{"compound": "ordered WSe₁.₅S₀.₅", "space_group": "Cm", "method": "GFN1-xTB (tight binding)", "mean atomic volume [A^3/atom]": 18.3}
{"compound": "NaYbS₂", "space_group": "R3̄m", "system": "uniaxial strain ∥ [0001]: -2%", "method": "HSE06", "remark": "4f levels left out", "computed VBM–CBM gap [eV]": 3.31, "experimental value": "unstrained NaYbS2 (R-3m): optical gap 2.7 eV (roughly, at an unstated temperature, by optical absorption)"}
{"compound": "WReS₄", "system": "2D sheet, under an in-plane biaxial strain of +0.5%", "method": "MS2", "work function [eV]": 4.42}
{"compound": "WSeTe", "system": "2D sheet, +2% in-plane uniaxial strain perpendicular to the shortest lattice vector, other dimensions fixed", "method": "GLLB-SC", "direction-averaged hole mass mh (harmonic mean) [m₀]": 0.413}
{"compound": "CoNi₄Si₁₀", "space_group": "Immm", "method": "r2SCAN+rVV10", "remark": "doubtful: the average over energy may be far from the value at the Fermi level itself, and can even change the other way", "N(E) within ~0.4 eV of EF [states/eV per atom]": 0.186}
{"compound": "Cd₅S₂SeTe₂", "space_group": "I4̄m2", "system": "uniaxial strain ∥ [001]: -2.4%", "method": "AM05", "computed lowest direct band-gap energy E_dir [eV]": 0.641}
{"compound": "Li₂RuAl", "space_group": "F4̄3m", "method": "PBEsol", "remark": "without LO-TO splitting", "highest-frequency Γ mode without LO–TO splitting [cm-1]": 457}
{"compound": "TiMoN2", "space_group": "P4/mmm", "method": "r²SCAN", "N(E) within ~0.2 eV of EF [states/eV per atom]": 0.591, "average vF [10⁵ m/s]": 5.429}